Computed values

According to PET-OMAD-S (machine-learned potential), rhombohedral PtSe [R3m] (+3% biaxial strain in the (0001) plane) has an atomic volume of 19.3 Å^3/atom.

According to r2SCAN-L, tetragonal AgAl [I4₁/amd] has an atomic volume of 16.7 Å^3/atom. Measurements on AgAl (R-3m) find a volume of 17.18 Å³/atom (diffraction).

According to PET-OMat-S (machine-learned potential), tetragonal ordered Ti₂CoAl₀.₅Ga₂.₅ [I4mm] has an atomic volume of 14.5 Å^3/atom.

According to r2SCAN meta-GGA, rhombohedral ordered Ba₀.₂₅Ca₀.₇₅Ge₂ [R32] (-1.5% uniaxial strain along [0001]) has an atomic volume of 24.5 Å^3/atom.

At the PET-OMat-S (machine-learned potential) level, tetragonal CoGaPdTi [I4̄m2] (at 4 GPa) shows an atomic volume of 13.5 Å^3/atom.

According to MACE-MPA-0 (machine-learned potential), rhombohedral BaCu₂Mg [R3̄m] has an atomic volume of 25.4 Å^3/atom.

At the DFT (PBEsol) level, monoclinic ordered YSi₀.₇₅Ge₀.₂₅ [Cm] shows an atomic volume of 21.3 Å^3/atom.

At the DFT (PBEsol) level, trigonal As₂Ba₂Sr [P3̄m1] (+1.5% biaxial strain in the (0001) plane) shows an atomic volume of 35.6 Å^3/atom.